DFT results

Task: estimate the PBEsol result for Fr2Na3I5 (C2/m).
Answer: ΔEf -1.5 eV atom⁻¹

Q: What does r2SCAN give for the neutral gallium vacancy (next to 4 As) in ordered GaAs0.75Sb0.25 (Pmm2) (32-atom supercell, referenced to the pure elements)?
A: The E_form is 3.6 eV.

Q: What does HSE06 give for ordered Hf0.5Zr0.25Ti0.25O2 (P-42m)?
A: The lattice constant a is 5.050 Å and the c is 5.048 Å.

Task: estimate the HSE06 result for the (11-20) surface plane of ordered Ba0.5Sr0.5F (R-3m) (11.0 Å slab) (remark: doubtful: it includes the strain energy of another functional's geometry).
Answer: surface energy per unit area 0.4 J/m2

Task: estimate the r2SCAN result for the (110) surface plane of Nb-V-W compound NbV4W5 (P4/mmm) (6.5 Å slab).
Answer: WF 4.8 eV

Q: What does r2SCAN give for manganese on the niobium site in Hf2Ta3Nb2C7 (hafnium tantalum niobium carbide) (R-3m) (Mn doping level: 25%)?
A: The near-Fermi-level density of states (DOS, window half-width ≈ 0.4 eV) is 0.274 states/eV per atom, the near-EF spin polarization is -1.93 %, the total magnetization of the cell is 2.518 Bohr magnetons and the max. atomic spin moment ms is 2.626 Bohr magnetons.

Q: What does r2SCAN give for Y9AgPd5Cu3 (Cm) (close pair) (remark: doubtful: the reference from which the result counts may be unsound)?
A: The E_int of the pair (< 0 for attraction) is -0.007 eV.

Task: estimate the MACE-MPA-0 (machine-learned potential) result for arsenic on the tantalum site in M-type LuTaO4 (1/4 substitution).
Answer: substitution energy 5.8 eV

Q: What does mBJ give for the neutral aluminum vacancy (site 2 of 3) in ordered In0.2Ga0.2Al0.6P (P1) (cell size N_atoms = 40)?
A: The total magnetization of the cell is 3 Bohr magnetons and the max. atomic spin moment ms is 0.346 Bohr magnetons.

Task: estimate the PBEsol result for the (11-20) surface plane of La2RhSe (lanthanum rhodium selenide) (R-3m) (4.1 Å slab).
Answer: surface energy per unit area 0.9 J/m2

Q: What does PBEsol give for Ta2RuNiSn2 (I-42d)?
A: The volume per atom is 18 Å³ per atom.

Task: estimate the PBEsol result for iridium on the ruthenium site (next to 3 Sb and 6 U) in URuSb (uranium ruthenium antimonide) (P-62m) (1/9 substitution).
Answer: substitution energy -0.3 eV

Task: estimate the r2SCAN result for the Ti-Mo-Co-Al compound TiMoCoAl (F-43m) (remark: doubtful).
Answer: bulk modulus B0 167 GPa

Q: What does r2SCAN give for sulfur on the tellurium site in Th3P4-type La3Te4 (1/16 substitution)?
A: The near-Fermi-level density of states (DOS, window half-width ≈ 0.4 eV) is 0.781 states/eV per atom.

Q: What does r2SCAN give for Ba2GeTe4 (P21/m)?
A: The elastic Debye temperature θD is 138.9 K.

Task: estimate the r2SCAN result for neutral antisite gold on the nickel sublattice in Rh-Ni-Au-In compound RhNiAuIn (F-43m) (32-atom supercell, referenced to the pure elements).
Answer: E_form 0.1 eV

Task: estimate the BEEF-vdW result for the (10-10) surface plane of Pt-Ni compound PtNi3 (R-3m) (6.0 Å slab).
Answer: magnetization M 0.6 μB/atom

Task: estimate the HSE06 result for scheelite-type ScVO4 (I41/a).
Answer: computed max. energy gap near EF 4.115 eV and computed HOMO-LUMO energy gap ΔEHL 4.115 eV
Experiment gives ScVO4 (I41/amd) an optical gap of 3.49 eV (77 K, lowest band of the luminescence excitation spectrum).

Task: estimate the r2SCAN result for a neutral Cu vacancy (site 2 of 3) in Sr2Cu4GeP3 (P-4m2) (40-atom cell, from the pure elements).
Answer: E_form 0.8 eV

Task: estimate the PBEsol result for Sr2CaMgCl8 (Immm).
Answer: static dielectric constant κ 8

Q: What does r2SCAN give for lead on the tin site in Sr2CaSnTe4 (strontium calcium tin telluride) (P2/m) (1/4 substitution)?
A: The substitution energy is -0.6 eV.

Q: What does HSE06 give for Pb substituting for Sn in Y2SnTe4 (P-1) (1 in 5)?
A: The substitution energy is -0.5 eV.

Q: What does PBEsol give for yttrium on the cadmium site in CdSe (cadmium selenide) (Fm-3m) (1/16 substitution)?
A: The lattice constant a is 5.648 Å, the mean distance between the dopant and its 6 nearest neighbours is 2.844 Å and the change in average atomic volume is 1.104 %.

Task: estimate the HSEsol result for a neutral hydrogen interstitial in Zn-Al compound Zn7Al (C2/m) (cell size N_atoms = 32) (remark: doubtful).
Answer: near-Fermi-level density of states (DOS, window half-width ≈ 0.4 eV) 0.273 states/eV per atom